Relaxed structures from a DFT study of interstitial P in Sb2S3 (Pnma)

They can include metastable forms and reference structures, such as a clean host or a free molecule. Learned potentials proposed many of the starting structures, and made any amorphous part.

A periodic cell (PS36Sb24, charge -3), relaxed in r2SCAN+rVV10 with forces of up to 0.14 eV/Å left:
61
Lattice="0 0 -11.2231 0 -11.4668 0 -11.522 0 0" pbc="T T T"
P -2.979 -1.319 -10.993
S -0.867 -1.167 -10.753
Sb -5.836 -6.906 -10.556
Sb -2.037 -6.85 -10.555
Sb -9.687 -6.797 -10.444
S -5.998 -1.347 -10.371
S -9.489 -1.414 -10.138
S -1.935 -9.125 -9.543
S -9.603 -9.093 -9.402
S -5.845 -9.12 -9.43
Sb -3.53 -2.766 -9.009
Sb -7.647 -2.542 -9.034
Sb -0.444 -2.783 -8.885
S -3.869 -6.254 -8.743
S -7.704 -6.155 -8.686
S -0.049 -6.235 -8.705
S -3.771 -0.676 -7.443
Sb -7.678 -8.215 -7.295
S -0.213 -0.677 -7.335
S -7.631 -0.556 -7.321
Sb -11.505 -8.266 -7.21
Sb -3.857 -8.254 -7.2
S -9.638 -3.51 -6.515
S -5.713 -3.553 -6.407
S -1.997 -3.578 -6.287
S -1.931 -7.135 -5.961
S -9.622 -7.16 -5.928
S -5.734 -7.134 -5.942
Sb -5.803 -1.222 -5.715
Sb -1.982 -1.204 -5.606
Sb -9.672 -1.291 -5.542
Sb -3.886 -4.652 -4.664
Sb -11.492 -4.595 -4.669
Sb -7.72 -4.555 -4.709
S -7.713 -9.98 -4.572
S -3.884 -9.928 -4.545
S -0.069 -9.942 -4.544
S -11.517 -2.273 -3.761
S -7.727 -2.223 -3.842
S -3.852 -2.425 -3.533
Sb -1.991 -8.717 -3.357
Sb -9.622 -8.871 -3.328
Sb -5.834 -8.861 -3.264
S -1.88 -5.342 -3.014
S -5.905 -5.214 -2.947
S -9.585 -5.132 -2.924
S -9.608 -10.916 -1.819
S -5.774 -10.931 -1.806
S -1.93 -10.72 -1.796
Sb -2.103 -3.164 -1.628
Sb -5.843 -3.115 -1.426
Sb -9.69 -3.081 -1.242
S -11.513 -7.762 -1.105
S -3.889 -7.781 -1.113
S -7.697 -8.008 -1.029
S -3.92 -4.415 -0.295
S -7.738 -4.298 -0.159
Sb -3.835 -10.234 -0.054
Sb -11.494 -10.047 -0.082
S -11.464 -4.387 -0.116
Sb -7.684 -10.359 -0.03

A periodic cell (PS36Sb24, charge -1), relaxed in r2SCAN+rVV10 with forces of up to 0.21 eV/Å left:
61
Lattice="0 0 -11.2231 0 -11.4668 0 -11.522 0 0" pbc="T T T"
Sb -3.841 -10.481 -11.169
Sb -7.678 -10.213 -11.14
Sb 0.001 -10.218 -11.147
Sb -9.572 -6.85 -10.262
Sb -5.74 -6.834 -10.314
Sb -1.866 -6.844 -10.325
S -5.811 -1.521 -10.167
S -1.943 -1.514 -10.161
S -9.638 -1.486 -10.137
S -9.583 -9.163 -9.369
S -5.782 -9.084 -9.226
S -1.855 -9.093 -9.231
Sb -7.732 -2.628 -8.893
Sb -3.873 -2.599 -8.911
Sb -0.016 -2.61 -8.879
S -11.405 -6.213 -8.467
S -7.752 -6.215 -8.468
S -3.812 -6.16 -8.524
S -7.667 -0.578 -7.423
S -3.869 -0.566 -7.408
S -0.057 -0.555 -7.414
Sb -3.816 -8.277 -7.194
Sb -11.476 -8.302 -7.089
Sb -7.67 -8.307 -7.102
S -9.603 -3.453 -6.669
S -5.756 -3.481 -6.61
S -1.952 -3.469 -6.611
S -5.741 -7.243 -5.795
S -1.889 -7.24 -5.784
S -9.569 -7.26 -5.683
Sb -5.808 -1.201 -5.659
Sb -1.944 -1.192 -5.664
Sb -9.625 -1.157 -5.641
Sb -11.498 -4.543 -4.861
Sb -7.734 -4.55 -4.877
Sb -3.852 -4.545 -4.837
S -11.414 -10.267 -4.592
S -7.818 -10.292 -4.604
S -3.87 -10.099 -4.559
S -11.513 -2.262 -3.909
S -7.726 -2.265 -3.91
S -3.852 -2.288 -3.856
Sb -9.604 -9.045 -3.423
Sb -5.824 -8.942 -3.394
Sb -1.894 -8.949 -3.404
S -9.611 -5.177 -3.094
S -5.857 -5.124 -3.137
S -1.835 -5.123 -3.119
S -3.856 -7.454 -2.359
S -5.703 -10.906 -1.665
S -1.965 -10.914 -1.666
S -9.592 -10.938 -1.597
Sb -9.596 -3.167 -1.561
Sb -5.777 -3.152 -1.567
Sb -1.888 -3.149 -1.558
S -0.03 -7.942 -0.853
S -7.615 -7.938 -0.836
P -3.819 -7.996 -0.403
S -3.834 -4.302 -0.357
S -11.499 -4.299 -0.306
S -7.686 -4.298 -0.316

A periodic cell (PS36Sb24, charge +1), relaxed in r2SCAN+rVV10:
61
Lattice="0 0 -11.2231 0 -11.4668 0 -11.522 0 0" pbc="T T T"
Sb -9.547 -6.868 -10.483
Sb -5.724 -6.896 -10.501
Sb -1.85 -6.848 -10.519
S -1.52 -1.252 -10.157
S -6.152 -1.528 -10.126
S -9.737 -1.445 -10.121
S -1.892 -9.117 -9.554
S -5.708 -9.153 -9.505
S -9.577 -9.124 -9.478
P -3.429 -1.014 -9.386
Sb -4.566 -3.3 -9.262
Sb -7.952 -2.68 -8.945
Sb -11.512 -2.646 -8.779
S -3.769 -6.261 -8.737
S -11.494 -6.196 -8.732
S -7.638 -6.222 -8.724
S -3.604 -0.292 -7.446
S -11.501 -0.587 -7.275
S -7.794 -0.633 -7.324
Sb -7.633 -8.25 -7.227
Sb -3.791 -8.261 -7.158
Sb -11.482 -8.223 -7.218
S -1.975 -3.456 -6.575
S -5.766 -3.458 -6.547
S -9.656 -3.461 -6.438
S -9.55 -7.149 -5.944
S -5.718 -7.144 -5.931
S -1.871 -7.133 -5.915
Sb -5.923 -1.224 -5.566
Sb -1.918 -1.207 -5.577
Sb -9.645 -1.125 -5.576
Sb -7.695 -4.603 -4.811
Sb -3.843 -4.557 -4.831
Sb -0.003 -4.575 -4.831
S -11.514 -9.997 -4.607
S -7.678 -10.032 -4.629
S -3.839 -9.996 -4.595
S -7.614 -2.263 -3.859
S -3.881 -2.309 -3.781
S -0.051 -2.312 -3.781
Sb -9.583 -8.929 -3.348
Sb -5.764 -8.924 -3.342
Sb -1.908 -8.889 -3.336
S -9.583 -5.161 -3.068
S -5.783 -5.209 -3.048
S -1.952 -5.164 -3.021
S -9.561 -10.934 -1.811
S -5.767 -10.947 -1.802
S -1.885 -10.906 -1.818
Sb -5.839 -3.13 -1.679
Sb -1.826 -3.054 -1.732
Sb -9.612 -3.154 -1.491
S -11.479 -7.924 -1.082
S -3.833 -7.869 -1.128
S -7.655 -7.984 -1.016
S -7.72 -4.303 -0.286
S -3.849 -4.155 -0.333
S -0.006 -4.217 -0.299
Sb -7.686 -10.261 -0.063
Sb -11.511 -10.181 -0.069
Sb -3.834 -10.143 -0.105

A periodic cell (PS36Sb24, charge +3), relaxed in r2SCAN+rVV10 with forces of up to 0.21 eV/Å left:
61
Lattice="0 0 -11.2231 0 -11.4668 0 -11.522 0 0" pbc="T T T"
Sb -5.783 -6.893 -10.645
Sb -9.592 -6.835 -10.478
Sb -1.968 -6.849 -10.491
S -9.718 -1.469 -10.131
S -1.833 -1.496 -10.129
S -5.766 -1.42 -10.11
Sb -0.003 -10.841 -9.73
S -5.781 -9.249 -9.669
S -9.53 -9.147 -9.49
S -2.017 -9.144 -9.477
S -7.679 -6.294 -8.805
S -3.878 -6.294 -8.804
Sb -11.52 -2.736 -8.783
Sb -7.65 -2.495 -8.781
Sb -3.876 -2.518 -8.796
S -0.011 -6.217 -8.747
S -7.729 -0.484 -7.306
S -3.784 -0.501 -7.314
Sb -7.63 -8.291 -7.195
Sb -3.888 -8.283 -7.203
Sb -11.513 -8.231 -7.196
S -11.508 -0.718 -7.21
S -5.76 -3.381 -6.686
S -9.563 -3.478 -6.531
S -1.923 -3.478 -6.541
S -9.541 -7.131 -5.99
S -5.762 -7.097 -5.983
S -1.957 -7.134 -5.994
Sb -5.745 -1.15 -5.616
Sb -9.541 -1.239 -5.47
Sb -1.953 -1.237 -5.487
S -0.043 -9.86 -4.78
Sb -11.499 -4.566 -4.85
Sb -7.64 -4.58 -4.78
Sb -3.834 -4.589 -4.762
S -7.714 -9.995 -4.59
S -3.877 -9.99 -4.601
S -11.511 -2.349 -3.784
S -7.62 -2.3 -3.827
S -3.877 -2.298 -3.837
Sb -9.619 -8.728 -3.567
Sb -1.968 -8.72 -3.573
Sb -5.787 -8.871 -3.309
S -9.548 -5.232 -3.091
S -1.931 -5.232 -3.085
S -5.734 -5.226 -3.014
S -9.843 -10.865 -1.991
S -1.73 -10.866 -1.978
S -5.77 -10.939 -1.835
Sb -9.566 -3.22 -1.561
Sb -5.732 -3.21 -1.473
Sb -1.889 -3.217 -1.55
S -0.02 -8.035 -1.209
P -0.021 -10.089 -1.05
S -7.722 -8.015 -1.083
S -3.832 -8.022 -1.078
S -11.485 -4.346 -0.332
S -7.662 -4.302 -0.236
S -3.791 -4.295 -0.233
Sb -7.641 -10.257 -0.065
Sb -3.905 -10.273 -0.073

A periodic cell (PS36Sb24, charge +5), relaxed in r2SCAN+rVV10 with forces of up to 0.14 eV/Å left:
61
Lattice="0 0 -11.2231 0 -11.4668 0 -11.522 0 0" pbc="T T T"
Sb -7.608 -10.304 -11.218
Sb -5.808 -6.942 -10.604
Sb -1.964 -6.961 -10.357
Sb -9.642 -6.947 -10.343
S -1.786 -1.451 -10.248
S -9.779 -1.395 -10.248
S -5.741 -1.457 -10.134
Sb -0.012 -10.968 -9.833
S -5.787 -9.29 -9.597
S -9.63 -9.288 -9.341
S -1.945 -9.283 -9.323
Sb -11.503 -2.73 -8.863
Sb -3.838 -2.488 -8.774
S -7.724 -6.355 -8.75
S -3.867 -6.357 -8.749
Sb -7.621 -2.478 -8.744
S -0.026 -6.231 -8.628
S -0.001 -0.494 -7.52
S -7.717 -0.403 -7.381
S -3.772 -0.417 -7.39
Sb -7.62 -8.323 -7.099
Sb -3.926 -8.324 -7.111
Sb 0 -8.279 -7.132
S -5.766 -3.282 -6.858
S -9.601 -3.369 -6.658
S -1.868 -3.382 -6.657
S -9.53 -7.166 -5.898
S -1.994 -7.177 -5.906
S -5.771 -7.109 -5.912
Sb -5.733 -1.045 -5.723
Sb -9.479 -1.178 -5.51
Sb -2 -1.181 -5.54
Sb -11.477 -4.499 -4.908
Sb -7.641 -4.515 -4.81
Sb -3.81 -4.533 -4.801
S -0.05 -9.89 -4.722
S -7.717 -10.005 -4.528
S -3.892 -10.01 -4.541
S -3.837 -2.184 -3.966
S -7.646 -2.175 -3.945
S -11.499 -2.297 -3.833
Sb -9.628 -8.709 -3.563
Sb -1.975 -8.7 -3.585
Sb -5.793 -8.88 -3.215
S -9.519 -5.2 -3.158
S -1.937 -5.205 -3.169
S -5.729 -5.091 -3.115
S -9.845 -10.946 -1.956
S -1.74 -10.955 -1.943
S -5.775 -10.974 -1.774
Sb -9.56 -3.217 -1.577
Sb -1.869 -3.221 -1.576
Sb -5.72 -3.153 -1.367
P -0.031 -10.194 -1.127
S -0.033 -8.168 -1.111
S -7.745 -8.061 -0.991
S -3.825 -8.054 -0.989
S -11.473 -4.375 -0.369
S -3.777 -4.316 -0.259
S -7.638 -4.321 -0.25
Sb -3.931 -10.31 -0.012

A periodic cell (PS36Sb24, charge -2, atomic moments summing to 0.6 μB), relaxed in r2SCAN+rVV10 with forces of up to 0.14 eV/Å left:
61
Lattice="0 0 -11.2231 0 -11.4668 0 -11.522 0 0" pbc="T T T"
P -3.036 -1.335 -10.939
S -0.978 -1.128 -10.674
Sb -5.833 -6.884 -10.538
Sb -9.629 -6.822 -10.49
Sb -1.982 -6.816 -10.489
S -6.045 -1.326 -10.362
S -9.545 -1.415 -10.152
S -5.797 -9.146 -9.497
S -1.933 -9.114 -9.547
S -9.603 -9.081 -9.437
Sb -7.697 -2.554 -9.063
Sb -3.563 -2.778 -8.936
Sb -0.483 -2.786 -8.84
S -3.862 -6.253 -8.729
S -7.673 -6.189 -8.703
S -0.038 -6.217 -8.715
S -3.764 -0.681 -7.397
Sb -7.678 -8.233 -7.259
S -0.193 -0.697 -7.317
S -7.678 -0.582 -7.303
Sb -11.505 -8.256 -7.221
Sb -3.84 -8.264 -7.2
S -9.656 -3.542 -6.481
S -5.745 -3.569 -6.419
S -1.966 -3.582 -6.276
S -9.599 -7.148 -5.953
S -1.923 -7.138 -5.964
S -5.734 -7.144 -5.943
Sb -5.814 -1.248 -5.676
Sb -9.649 -1.287 -5.576
Sb -1.981 -1.215 -5.563
Sb -11.472 -4.608 -4.687
Sb -7.729 -4.578 -4.671
Sb -3.941 -4.633 -4.705
S -7.704 -9.977 -4.581
S -3.884 -9.94 -4.556
S -0.048 -9.937 -4.58
S -7.723 -2.24 -3.821
S -0.004 -2.323 -3.709
S -3.873 -2.411 -3.599
Sb -1.963 -8.751 -3.383
Sb -9.613 -8.867 -3.322
Sb -5.823 -8.841 -3.305
S -1.91 -5.354 -3.007
S -5.874 -5.205 -2.927
S -9.579 -5.144 -2.905
S -9.609 -10.91 -1.834
S -5.761 -10.892 -1.793
S -1.917 -10.741 -1.822
Sb -2.021 -3.249 -1.707
Sb -5.822 -3.085 -1.422
Sb -9.669 -3.051 -1.277
S -11.5 -7.768 -1.111
S -3.869 -7.83 -1.098
S -7.706 -7.985 -1.017
S -3.893 -4.341 -0.257
S -7.726 -4.283 -0.167
S -0.014 -4.302 -0.183
Sb -3.839 -10.163 -0.09
Sb -11.497 -10.046 -0.116
Sb -7.681 -10.353 -0.02

A periodic cell (PS36Sb24, atomic moments summing to 0.6 μB), relaxed in r2SCAN+rVV10 with forces of up to 0.10 eV/Å left:
61
Lattice="0 0 -11.2231 0 -11.4668 0 -11.522 0 0" pbc="T T T"
Sb -3.854 -10.524 -11.202
Sb -7.696 -10.223 -11.155
Sb -0.002 -10.215 -11.147
Sb -9.578 -6.872 -10.331
Sb -1.85 -6.815 -10.252
Sb -5.787 -6.818 -10.228
S -9.634 -1.465 -10.152
S -5.811 -1.5 -10.174
S -1.941 -1.498 -10.166
S -9.593 -9.169 -9.399
S -1.873 -9.101 -9.257
S -5.758 -9.098 -9.239
Sb -7.729 -2.596 -8.9
Sb -3.872 -2.584 -8.914
Sb -0.011 -2.589 -8.892
S -11.401 -6.222 -8.487
S -7.759 -6.231 -8.491
S -3.814 -6.159 -8.5
S -7.675 -0.56 -7.411
S -3.867 -0.558 -7.402
S -0.047 -0.549 -7.406
Sb -3.819 -8.304 -7.19
Sb -11.472 -8.322 -7.101
Sb -7.673 -8.336 -7.092
S -9.604 -3.45 -6.663
S -5.756 -3.473 -6.609
S -1.947 -3.465 -6.617
S -5.753 -7.252 -5.814
S -1.861 -7.264 -5.789
S -9.564 -7.256 -5.724
Sb -5.801 -1.199 -5.656
Sb -1.944 -1.195 -5.659
Sb -9.626 -1.184 -5.642
Sb -7.726 -4.551 -4.871
Sb -11.503 -4.544 -4.858
Sb -3.849 -4.542 -4.851
S -7.805 -10.235 -4.565
S -3.868 -10.096 -4.569
S -11.429 -10.223 -4.544
S -11.51 -2.265 -3.905
S -7.723 -2.271 -3.901
S -3.854 -2.289 -3.862
Sb -9.603 -8.993 -3.362
Sb -5.82 -8.956 -3.404
Sb -1.894 -8.964 -3.422
S -9.608 -5.194 -3.095
S -5.844 -5.141 -3.14
S -1.841 -5.129 -3.126
S -3.835 -7.433 -2.3
S -5.721 -10.914 -1.688
S -1.965 -10.908 -1.688
S -9.59 -10.927 -1.617
Sb -9.595 -3.19 -1.563
Sb -5.772 -3.168 -1.568
Sb -1.893 -3.158 -1.556
S -0.053 -7.935 -0.861
S -7.597 -7.931 -0.839
P -3.821 -8.014 -0.386
S -11.504 -4.306 -0.299
S -7.678 -4.309 -0.306
S -3.828 -4.302 -0.346

A periodic cell (PS36Sb24, charge +2, atomic moments summing to 0.5 μB), relaxed in r2SCAN+rVV10 with forces of up to 0.19 eV/Å left:
61
Lattice="0 0 -11.2231 0 -11.4668 0 -11.522 0 0" pbc="T T T"
Sb -5.767 -6.896 -10.657
Sb -9.578 -6.813 -10.503
Sb -1.958 -6.831 -10.465
S -9.702 -1.452 -10.095
S -1.85 -1.473 -10.093
S -5.758 -1.427 -10.106
Sb -11.517 -10.76 -9.681
S -5.779 -9.248 -9.692
S -9.473 -9.136 -9.549
S -2.075 -9.129 -9.482
S -11.51 -6.261 -8.761
S -7.668 -6.291 -8.814
S -3.879 -6.266 -8.793
Sb -11.518 -2.739 -8.826
Sb -7.641 -2.535 -8.803
Sb -3.867 -2.537 -8.82
S -7.707 -0.524 -7.307
S -3.799 -0.536 -7.305
Sb -11.503 -8.29 -7.158
Sb -7.612 -8.294 -7.198
Sb -3.912 -8.262 -7.178
S -11.515 -0.748 -7.207
S -5.758 -3.438 -6.624
S -9.563 -3.498 -6.527
S -1.933 -3.508 -6.519
S -9.534 -7.162 -6.012
S -5.793 -7.089 -5.964
S -2.021 -7.134 -5.971
Sb -5.745 -1.19 -5.598
Sb -1.963 -1.256 -5.487
Sb -9.542 -1.248 -5.498
S -0.019 -9.865 -4.788
Sb -11.508 -4.581 -4.832
Sb -7.642 -4.59 -4.768
Sb -3.846 -4.614 -4.785
S -7.715 -10.014 -4.603
S -3.855 -10.005 -4.618
S -11.51 -2.352 -3.783
S -7.626 -2.313 -3.803
S -3.867 -2.32 -3.807
Sb -9.618 -8.723 -3.6
Sb -1.999 -8.694 -3.616
Sb -5.804 -8.891 -3.331
S -9.561 -5.224 -3.059
S -1.923 -5.219 -3.066
S -5.741 -5.24 -3.001
S -9.865 -10.835 -1.957
S -1.716 -10.839 -1.957
S -5.757 -10.944 -1.858
Sb -9.571 -3.202 -1.551
Sb -1.894 -3.19 -1.568
Sb -5.729 -3.205 -1.498
S -0.017 -7.973 -1.233
S -7.685 -8.007 -1.119
S -3.833 -8.005 -1.104
P -0.031 -10.026 -1.017
S -11.493 -4.309 -0.306
S -7.664 -4.285 -0.235
S -3.79 -4.279 -0.245
Sb -3.889 -10.254 -0.099
Sb -7.647 -10.244 -0.079

A periodic cell (PS36Sb24, charge +4, atomic moments summing to 0.7 μB), relaxed in r2SCAN+rVV10 with forces of up to 0.15 eV/Å left:
61
Lattice="0 0 -11.2231 0 -11.4668 0 -11.522 0 0" pbc="T T T"
Sb -5.799 -6.922 -10.623
Sb -9.615 -6.896 -10.403
Sb -1.97 -6.91 -10.407
S -1.802 -1.476 -10.188
S -9.748 -1.441 -10.181
S -5.752 -1.451 -10.126
Sb -0.015 -10.925 -9.786
S -5.783 -9.271 -9.629
S -9.581 -9.218 -9.401
S -1.986 -9.219 -9.388
S -7.695 -6.321 -8.778
S -3.875 -6.32 -8.774
Sb -11.51 -2.747 -8.813
Sb -7.638 -2.487 -8.759
Sb -3.86 -2.502 -8.776
S -0.021 -6.218 -8.685
S -11.517 -0.622 -7.35
S -3.775 -0.455 -7.356
S -7.723 -0.436 -7.355
Sb -3.903 -8.299 -7.15
Sb 0 -8.246 -7.157
Sb -7.621 -8.305 -7.14
S -5.758 -3.324 -6.787
S -9.583 -3.415 -6.605
S -1.9 -3.427 -6.595
S -1.979 -7.15 -5.942
S -9.534 -7.142 -5.945
S -5.764 -7.097 -5.943
Sb -5.744 -1.099 -5.669
Sb -9.511 -1.193 -5.506
Sb -1.974 -1.198 -5.516
Sb -11.493 -4.526 -4.885
S -0.041 -9.874 -4.751
Sb -3.82 -4.555 -4.788
Sb -7.637 -4.55 -4.785
S -7.707 -9.995 -4.567
S -3.888 -10.001 -4.565
S -7.635 -2.235 -3.896
S -3.863 -2.237 -3.909
S -11.501 -2.314 -3.821
Sb -9.62 -8.723 -3.563
Sb -1.97 -8.724 -3.56
Sb -5.787 -8.875 -3.26
S -9.533 -5.208 -3.129
S -5.734 -5.161 -3.065
S -1.934 -5.216 -3.136
S -9.827 -10.904 -1.983
S -1.735 -10.914 -1.976
S -5.783 -10.956 -1.801
Sb -9.565 -3.218 -1.564
Sb -1.88 -3.216 -1.57
Sb -5.723 -3.182 -1.421
S -0.024 -8.106 -1.168
P -0.021 -10.149 -1.095
S -7.739 -8.037 -1.028
S -3.824 -8.042 -1.032
S -11.482 -4.367 -0.362
S -3.78 -4.308 -0.255
S -7.65 -4.313 -0.247
Sb -7.633 -10.281 -0.027
Sb -3.929 -10.292 -0.04

A periodic cell (PS36Sb24, charge +1), relaxed in r2SCAN+rVV10 with forces of up to 0.12 eV/Å left:
61
Lattice="0 0 -11.2231 0 -11.4668 0 -11.522 0 0" pbc="T T T"
P -3.334 -1.767 -10.85
S -1.3 -1.382 -10.639
Sb -9.571 -6.873 -10.524
Sb -5.745 -6.861 -10.488
Sb -1.886 -6.861 -10.477
S -9.66 -1.53 -10.11
S -6.047 -1.504 -9.971
S -9.568 -9.128 -9.496
S -5.739 -9.121 -9.517
S -1.896 -9.116 -9.491
Sb -7.86 -2.738 -8.886
Sb -0.006 -2.714 -8.938
S -11.495 -6.228 -8.74
S -7.631 -6.226 -8.731
S -3.828 -6.202 -8.717
Sb -4.216 -2.621 -8.632
S -0.079 -0.646 -7.402
S -7.801 -0.655 -7.315
S -3.909 -0.546 -7.32
Sb -11.486 -8.271 -7.235
Sb -7.638 -8.247 -7.216
Sb -3.813 -8.239 -7.239
S -1.984 -3.518 -6.562
S -9.653 -3.528 -6.493
S -5.876 -3.488 -6.452
S -1.88 -7.176 -5.961
S -9.563 -7.161 -5.949
S -5.725 -7.161 -5.917
Sb -9.714 -1.184 -5.676
Sb -1.994 -1.229 -5.62
Sb -5.919 -1.203 -5.515
Sb 0 -4.653 -4.893
Sb -3.891 -4.618 -4.835
Sb -7.73 -4.643 -4.721
S -7.686 -10.049 -4.598
S -3.85 -10.018 -4.594
S -0.01 -10.029 -4.611
S -0.031 -2.389 -3.854
S -7.724 -2.336 -3.758
S -3.868 -2.349 -3.801
Sb -1.934 -8.887 -3.367
Sb -9.608 -8.947 -3.349
Sb -5.765 -8.924 -3.345
S -1.97 -5.333 -3.111
S -9.634 -5.241 -3.04
S -5.745 -5.206 -2.964
Sb -1.712 -3.209 -1.914
S -9.581 -10.942 -1.788
S -5.738 -10.941 -1.781
S -1.889 -10.886 -1.824
Sb -5.844 -3.069 -1.689
Sb -9.618 -3.213 -1.498
S -3.821 -7.965 -1.108
S -11.488 -7.905 -1.061
S -7.659 -7.996 -1.029
S -11.509 -4.389 -0.341
S -7.677 -4.263 -0.284
S -3.716 -3.891 -0.253
Sb -11.483 -10.167 -0.079
Sb -3.811 -10.23 -0.123
Sb -7.671 -10.245 -0.018

A periodic cell (PS36Sb24, charge +1), relaxed in r2SCAN+rVV10 with forces of up to 0.13 eV/Å left:
61
Lattice="0 0 -11.2231 0 -11.4668 0 -11.522 0 0" pbc="T T T"
Sb -11.482 -10.353 -11.221
Sb -7.735 -10.215 -11.195
Sb -3.773 -10.31 -11.088
Sb -9.593 -6.87 -10.354
Sb -5.743 -6.879 -10.357
Sb -1.879 -6.886 -10.312
S -9.608 -1.462 -10.261
S -5.731 -1.501 -10.266
S -1.914 -1.515 -10.235
S -9.511 -9.248 -9.512
S -5.782 -9.173 -9.4
S -1.857 -9.173 -9.306
Sb -3.828 -2.668 -9.004
Sb -11.493 -2.571 -8.968
Sb -7.679 -2.545 -8.97
S -11.408 -6.348 -8.572
S -7.696 -6.286 -8.625
S -3.835 -6.263 -8.598
S -3.836 -0.654 -7.494
S -7.676 -0.534 -7.471
S -11.489 -0.553 -7.446
Sb -3.723 -8.418 -7.285
Sb -7.716 -8.38 -7.187
Sb -11.504 -8.408 -6.999
S -5.751 -3.588 -6.739
S -9.55 -3.457 -6.665
S -1.872 -3.493 -6.705
S -5.751 -7.237 -5.966
S -1.927 -7.295 -5.881
S -9.574 -7.225 -5.845
Sb -5.731 -1.276 -5.735
Sb -9.603 -1.186 -5.696
Sb -1.927 -1.225 -5.698
S -4.219 -10.353 -5.119
Sb -3.764 -4.577 -4.999
Sb -11.456 -4.586 -4.909
Sb -7.644 -4.541 -4.922
S -7.821 -10.019 -4.49
S -0.179 -9.987 -4.456
S -3.799 -2.332 -3.991
S -11.499 -2.314 -3.944
S -7.673 -2.32 -3.874
Sb -6.573 -7.964 -3.652
P -4.545 -9.53 -3.3
Sb -9.768 -8.94 -3.339
S -1.869 -5.251 -3.182
S -9.577 -5.241 -3.153
S -5.648 -5.166 -3.184
Sb -1.982 -8.702 -2.885
S -5.374 -10.895 -1.929
S -9.645 -10.937 -1.721
S -1.914 -10.896 -1.682
Sb -9.551 -3.232 -1.652
Sb -1.856 -3.274 -1.613
Sb -5.7 -3.185 -1.574
S -7.629 -7.988 -0.941
S -0.03 -8.027 -0.889
S -3.747 -7.98 -0.756
S -3.783 -4.37 -0.365
S -7.616 -4.336 -0.38
S -11.468 -4.363 -0.346

A periodic cell (PS36Sb24, atomic moments summing to 0.6 μB), relaxed in r2SCAN+rVV10 with forces of up to 0.11 eV/Å left:
61
Lattice="0 0 -11.2231 0 -11.4668 0 -11.522 0 0" pbc="T T T"
Sb -7.722 -10.382 -11.178
Sb -3.905 -10.327 -11.193
P -6.588 -4.265 -10.806
Sb -5.8 -7.006 -10.375
Sb -1.937 -6.972 -10.448
Sb -9.657 -7.139 -10.324
S -9.532 -1.508 -10.256
S -1.868 -1.429 -10.221
S -5.672 -1.338 -10.147
S -1.949 -9.222 -9.455
S -5.781 -9.325 -9.398
S -9.648 -9.407 -9.333
Sb -11.463 -2.552 -8.972
Sb -3.782 -2.51 -8.924
Sb -7.617 -2.48 -8.82
S -7.713 -6.382 -8.659
S -3.888 -6.263 -8.71
S -0.056 -6.284 -8.653
S -11.478 -0.532 -7.468
S -3.784 -0.478 -7.431
S -7.654 -0.409 -7.384
Sb -7.676 -8.382 -7.095
Sb -3.851 -8.274 -7.133
Sb -0.027 -8.306 -7.127
S -9.526 -3.382 -6.701
S -5.739 -3.356 -6.715
S -1.891 -3.399 -6.699
S -9.6 -7.225 -5.901
S -5.764 -7.188 -5.886
S -1.942 -7.171 -5.876
Sb -9.573 -1.123 -5.668
Sb -5.732 -1.107 -5.651
Sb -1.906 -1.122 -5.72
Sb -11.472 -4.535 -4.993
Sb -7.603 -4.487 -4.912
Sb -3.773 -4.513 -4.908
S -7.721 -10.043 -4.508
S -3.895 -10.028 -4.534
S -0.044 -10.037 -4.541
S -11.448 -2.282 -3.962
S -7.636 -2.215 -3.95
S -3.788 -2.218 -4.004
S -9.601 -5.154 -3.259
Sb -9.654 -8.96 -3.233
Sb -1.96 -8.953 -3.237
Sb -5.8 -8.944 -3.228
S -1.863 -5.113 -3.222
S -5.714 -5.11 -3.103
S -9.645 -11.005 -1.755
S -1.966 -11.001 -1.779
S -5.789 -10.98 -1.746
Sb -9.673 -3.138 -1.731
Sb -1.82 -3.074 -1.669
Sb -5.495 -3.107 -1.561
S -3.866 -8.061 -0.984
S -0.047 -8.11 -0.993
S -7.733 -8.116 -0.93
S -0.011 -4.244 -0.454
S -3.6 -4.241 -0.404
S -8.419 -4.81 -0.292
Sb -0.076 -10.386 -0.016

A periodic cell (PS36Sb24, charge -3), relaxed in r2SCAN+rVV10:
61
Lattice="0 0 -11.2231 0 -11.4668 0 -11.522 0 0" pbc="T T T"
Sb -5.747 -6.995 -10.529
Sb -1.991 -6.925 -10.479
Sb -9.609 -6.725 -10.466
S -9.667 -1.433 -10.211
S -5.733 -1.426 -10.091
S -1.99 -1.34 -10.103
S -5.781 -9.253 -9.506
S -1.86 -9.181 -9.437
S -9.581 -9.098 -9.32
Sb -7.772 -2.635 -8.879
Sb -0.002 -2.598 -8.857
S -3.869 -6.354 -8.698
S -7.634 -6.263 -8.695
S -11.516 -6.231 -8.683
Sb -3.869 -2.69 -8.66
S -7.709 -0.49 -7.511
S -0.056 -0.46 -7.479
Sb -11.464 -8.355 -7.375
Sb -7.802 -8.396 -7.407
S -3.904 -0.505 -7.43
Sb -3.75 -8.453 -7.15
S -9.685 -3.326 -6.898
S -5.824 -3.424 -6.834
S -1.955 -3.375 -6.798
S -9.576 -7.288 -5.984
S -5.674 -7.2 -5.987
S -1.907 -7.24 -5.967
Sb -9.728 -1.163 -5.706
Sb -5.931 -1.246 -5.677
Sb -2.058 -1.101 -5.68
S -3.642 -10.12 -4.777
Sb -7.937 -4.72 -4.846
Sb -3.691 -4.665 -4.839
Sb -0.084 -4.555 -4.839
S -11.506 -10.065 -4.598
S -7.7 -9.959 -4.555
S -3.902 -2.301 -4.064
S -11.52 -2.216 -4.053
S -7.704 -2.389 -4.003
Sb -6 -8.23 -3.703
Sb -1.949 -8.884 -3.573
Sb -9.618 -8.925 -3.368
S -9.82 -5.215 -3.196
S -1.844 -5.083 -3.189
P -6.922 -5.944 -2.851
S -4.88 -5.567 -2.774
S -9.606 -10.97 -1.831
S -1.903 -10.911 -1.808
S -5.72 -11.053 -1.725
Sb -9.632 -3.175 -1.187
Sb -5.203 -2.355 -1.163
S -7.675 -8.174 -0.953
S -11.489 -7.981 -0.991
Sb -2.287 -2.611 -1.049
S -3.808 -8.086 -0.929
Sb -7.625 -10.445 -0.057
Sb -3.863 -10.392 -0.051
Sb -0.021 -10.272 -0.13
S -11.443 -4.399 -0.137
S -7.83 -4.346 -0.106
S -3.74 -4.303 -0.015
